Calculations on C₁₀H₈Br₂F₂N₂Pd (space group #2) with rVV10 yield a maximum distance from F to its first-shell neighbors of 2.207 angstrom.
Calculations on ordered Mg₀.₂₅Hg₀.₂₅Zn₀.₃₇₅Cd₀.₁₂₅S (space group #6) with HSE06 yield an onset of the high-absorption region (α ≥ 10/μm) of 3.592 eV, a power reflection coefficient at 589 nm of 19.38 %, a refractive index n (λ = 589 nm) of 2.570, an optical constant k at λ = 589 nm of 0.080, a refractive index n (λ = 193 nm) of 2.654 and an optical constant k at λ = 193 nm of 1.038.
With r2SCAN+D3(BJ)-ATM+SOC, we obtain for Ag₂Se₃ (space group #166) a formation energy per atom of 0.04 eV/atom.
Calculations on C₁₀H₄Bi₂S₂ (space group #14) with HSE06+D3(BJ) (remark: doubtful) yield a calculated bandgap energy of 0.42 eV.
Calculations on Rh₃Cu₂ (space group #166) with PBEsol yield a D(E) averaged from about 0.2 eV below to about 0.2 eV above E_F of 1.055 states/eV per atom, a shear modulus (VRH average) of 113.2 GPa, a Hill-averaged Young's modulus of 292.7 GPa, an elastic stiffness coefficient c11 of 427.4 GPa, an elastic stiffness coefficient c12 of 151.5 GPa and an elastic stiffness coefficient c13 of 140.8 GPa.
With PBEsol, we obtain for Pb₂Zn₃STe₄ (space group #160) (remark: doubtful: the gap is so narrow that the bands may be inverted) a directionally averaged hole effective mass (harmonic mean) of 0.312 mₑ.
Calculations on Mg₂ZnSb₂ (space group #72) with r2SCAN yield a formation energy per atom of -0.29 eV/atom.
Calculations on Mn₂FePtNi₄Pd₄ (space group #1) with r2SCAN yield a magnetic moment of 1.28 μ_B/atom.
Calculations on TaRh2Al5 (space group I4/mmm) (at 6 GPa) with PBEsol yield an elastic stiffness coefficient c33 of 280.1 GPa, an elastic stiffness coefficient c44 of 119.9 GPa, a Poisson's ratio ν_H in the Hill approximation of 0.254, a longitudinal sound speed in the polycrystalline material of 6.571 km s⁻¹, a S-wave velocity of the polycrystalline material of 3.773 km s⁻¹ and a Debye temperature from elastic constants of 516.7 K.
With PBEsol, we obtain for MnCo4Al2Ga (space group Pmmm) a formation energy per atom of -0.40 eV/atom.
With r2SCAN+rVV10, we obtain for WVS2Se2 (space group P3m1) a mean atomic volume of 18.8 Å^3/atom.
With r2SCAN, we obtain for Mg₂Sc₂Li (space group #139) (+1% biaxial strain in the (100) plane) a mean atomic volume of 22.5 Å^3/atom.
With HSE06+D3(BJ), we obtain for C₂CuN₂Se₂ (space group #12) (remark: doubtful) a calculated bandgap energy of 0.26 eV.
With r2SCAN+rVV10, we obtain for IrTe₆Br₃ (space group #167) (+0.75% uniaxial strain along [0001]) a mean atomic volume of 31.2 Å^3/atom.
Calculations on Na₂Li₂SrP₂ (space group #166) with rSCAN yield an effective mass of electrons of 0.41 mₑ.
With r2SCAN, we obtain for TaGe₂ (space group #180) a mass density of 11.27 g/cc, an average nearest-neighbour interatomic distance of 2.662 angstrom, a unit-cell edge length a of 4.967 angstrom, a unit-cell parameter c of 6.751 angstrom and a mean Ge-site bond distance (CN = 10) of 2.787 angstrom. As measured, it has a density of 11.392 g/cm³ (CrSi2 type, X-ray density) and a = 4.948 Å (CrSi2 type).
Calculations on Hf2CAs (space group P63/mmc) (on the lattice of Hf2CSb) with TPSS yield a D(E) averaged from about 0.2 eV below to about 0.2 eV above E_F of 0.536 states/eV per atom.
With BEEF-vdW, we obtain for Sn₂N₂Se (space group #194) (remark: without LO-TO splitting) an ω_max(Γ) of 516 cm-1.
With r2SCAN, we obtain for SnZn₃ (space group #221) (on the lattice of SnNi3) a D(E) averaged from about 0.2 eV below to about 0.2 eV above E_F of 0.213 states/eV per atom, a Fermi velocity averaged over the Fermi surface of 18.15 10⁵ m/s, a shear modulus (VRH average) of 68.80 GPa, a Hill-averaged Young's modulus of 191.4 GPa, an elastic stiffness coefficient c11 of 457.3 GPa and an elastic stiffness coefficient c12 of 212.1 GPa.
Calculations on Co₃Ni₃Ru₂ (space group #47) with r2SCAN yield a magnetic moment of 1.30 μ_B/atom.
With HISS, we obtain for BaMgAl₃ (space group #119) (remark: without LO-TO splitting) an ω_max(Γ) of 323 cm-1.
With rVV10, we obtain for C₁₆H₁₁ClO (space group #1) (+1.5% uniaxial strain along [010]) a mean atomic volume of 9.9 Å^3/atom. In the lab, unstrained C16H11ClO (P1) shows a volume of 10.22 Å³/atom (100 K, diffraction).
Calculations on CrRhNi₂ (space group #119) with PBEsol yield a D(E) averaged from about 0.4 eV below to about 0.4 eV above E_F of 1.239 states/eV per atom and a largest local spin magnetic moment μ_spin of 1.334 μ_B.
With HSE06+D3(BJ), we obtain for 2H-NbSe₂ (+1% uniaxial strain along [11-20]) a D(E) averaged from about 0.2 eV below to about 0.2 eV above E_F of 0.737 states/eV per atom, an E_strained − E_unstrained of 0.684 meV/atom and a uniaxial stress (tension positive) of 1.314 GPa.
With PET-OMat-S+D3(BJ) (machine-learned potential), we obtain for Ca₂LaInS₄ (space group #74) (Imma order with 62% unlike pairs) a mean atomic volume of 24.6 Å^3/atom.
With HSE06, we obtain for Li₂CoCrO₄ (space group #12) a calculated bandgap energy of 3.73 eV.
Calculations on Ti₂TaW₅ (space group #131) with PET-MAD-S 1.6 (machine-learned potential) yield a B_0 of 205 GPa.
Calculations on Mg₂Al (space group #15) with LDA (VWN) yield a D(E) averaged from about 0.2 eV below to about 0.2 eV above E_F of 0.435 states/eV per atom.
With r2SCAN, we obtain for CdVO₃ (space group #140) a formation energy per atom of -2.08 eV/atom.
Calculations on VSiP (space group #129) with HSE06 yield a calculated bandgap energy of 0.00 eV.
Calculations on Sn₃PbSe₂Te₂ (space group #42) with HISS yield a mean atomic volume of 31.1 Å^3/atom.
Calculations on SnO (space group #29) (+1.5% uniaxial strain along [100]) with r2SCAN+rVV10 yield a directionally averaged hole effective mass (harmonic mean) of 0.838 mₑ, a median optical excitation energy of 4.528 eV, an E_strained − E_unstrained of 0.465 meV/atom and a uniaxial stress (tension positive) of 0.804 GPa.